* MoIr3 (P63/mmc), +3% uniaxial strain along [1-100]: PET-OMAD-S (machine-learned potential) atomic volume 14.4 Å^3/atom; vs experiment: unstrained MoIr3 (P63/mmc): volume = 14.29 Å³/atom (diffraction)
* Ni5Cu2 (Immm): PBEsol total magnetic moment per atom 0.34 μ_B/atom
* Pd2Fe2Co3 (R3m): r2SCAN atomic volume 12.5 Å^3/atom
* Rb$_{3}$NbCO$_{8}$ (Cm, No. 8): PET-MAD-S 1.6 (machine-learned potential) lowest zone-center optical phonon frequency (negative if imaginary) 58.71 cm⁻¹
* Sr$_{4}$ZnCdSn$_{4}$O$_{2}$S$_{12}$ (P$\bar{4}$, No. 81): r2SCAN computed lowest direct band-gap energy E$_{dir}$ 2.513 eV
* V2TaMn3 (P4/mmm): PBEsol atomic volume 12.3 Å^3/atom
* CoPd (Pnma): OFR2 DOS within ~0.2 eV of E$_{F}$ 0.752 states/eV per atom, spin polarization ratio near the Fermi energy -62.64 %, highest spin magnetic moment among all atomic sites 2.013 μ_B; vs experiment: CoPd (alloy, Fm-3m): ordered moment = 2 μB (for Co, neutron diffuse scattering)
* AgCu3Au3 (I4mm): EAM (force field) lowest zone-center optical phonon frequency (negative if imaginary) 46.83 cm⁻¹